With DFT (PBEsol), we obtain for Ca5B3O9F (space group Cm) a median energy of the optical transitions of 10.14 eV.

Calculations on the Nb-Cr compound Nb3Cr5 (space group Cmmm, No. 65) (constrained to the V3Cr5 lattice) with DFT (PBEsol) yield a calculated band gap of 0.00 eV.

Calculations on the Pt-In compound Pt2In (space group I4/mmm, No. 139) (at a pressure of 15 GPa) with WC (remark: doubtful: it includes the strain energy of another functional's geometry) yield an enthalpy relative to the P63/mmc structure of 47.96 meV/atom.

With HSE06 hybrid DFT, we obtain for the La-Pd compound LaPd2 (space group Fd-3m, No. 227) a formation energy of -0.93 eV per atom.

With r2SCAN meta-GGA, we obtain for the gallium oxide GaO (space group Imm2, No. 44) a calculated band gap of 2.03 eV.

Calculations on C6Al2Cl10N2S4 (space group P-1, No. 2) (at a pressure of 3 GPa) with PET-MAD-S 1.6+D3(BJ) (machine-learned potential) yield a volume of 18.7 Å³ per atom. Experimentally, C6Al2Cl10N2S4 (P-1) at ambient pressure has a volume of 22.63 Å³/atom (293 K, diffraction).

Calculations on the Ti-Ta-Mn compound Ti3TaMn4 (space group C2/m, No. 12) with PET-OMat-S (machine-learned potential) yield a shear modulus (Hill average) of 65.25 GPa, a Young's modulus (Hill average) of 174.6 GPa, a highest zone-centre vibration of the computed cell of 285.3 cm⁻¹, an energy relative to the Pmmm order of -2.159 meV/atom, a Poisson's ratio (Hill average) of 0.338 and a longitudinal speed of sound in a polycrystal of 5.651 km/s.

With SevenNet-l3i5+D3(BJ) (machine-learned potential), we obtain for gamma-GaSe (under uniaxial strain of +1.5% in the [11-20] direction) a volume of 24.7 Å³ per atom. Experimentally, unstrained GaSe (P63/mmc) has a volume of 24.13 Å³/atom (diffraction).

With r2SCAN meta-GGA, we obtain for the Ir-Pd compound IrPd8 (space group I4/mmm, No. 139) a density of states within about 0.2 eV of the Fermi level of 1.912 states/eV per atom.

Calculations on body-centered cubic Ag3PO4 (biaxially strained by +2.25% in the (001) plane) with HSE06 hybrid DFT yield a density of 6.131 g/cm³, a mean distance to the nearest neighbour of 1.860 Å, a shortest distance from O to its first shell of neighbours of 1.548 Å, a longest distance from O to its first shell of neighbours of 1.548 Å and a strain normal to the (001) plane of -2.494 %. As measured, unstrained Ag3PO4 (P-43n) has a density of 6.37 g/cm³.

Calculations on C16H8F6O6S2 (space group P-1, No. 2) with HSE06+D3 (remark: doubtful) yield a hole mass (harmonic mean over directions) of 3.349 m_e.

With HISS, we obtain for Cr3Hf2Ta3C8 (space group P2/m) (+4.5% uniaxial strain along [001]) a density of states within about 0.4 eV of the Fermi level of 0.154 states/eV per atom, a spin polarisation near the Fermi level of 34.26 % and a largest spin moment on one atom of 2.588 μB.

With WC, we obtain for the chromium tin sulfide CrSnS2 (space group R-3m, No. 166) (moments aligned ↑↑↓) a net magnetic moment of 0.24 μB per atom.

With HSE06 hybrid DFT, we obtain for the Hf-Co-Cu compound HfCoCu4 (space group F-43m, No. 216) (remark: doubtful) a formation energy of -0.12 eV per atom.

Calculations on tetragonal Sr2FeMoO6 (space group I4/mmm, No. 139) with r2SCAN meta-GGA yield a net magnetic moment of 0.40 μB per atom. When Sr2FeMoO6 (I4/mmm) is measured, the saturation moment per atom is 0.3 μB (double perovskite, polycrystal, reduced by Fe/Mo antisite disorder).

Calculations on the zinc nitride ZnN6 (space group C2, No. 5) (ε_biax = +2.4% in the (010) plane, all other strains zero) with HSE06 hybrid DFT (remark: doubtful) yield a mean electron effective mass of 1.57 electron masses.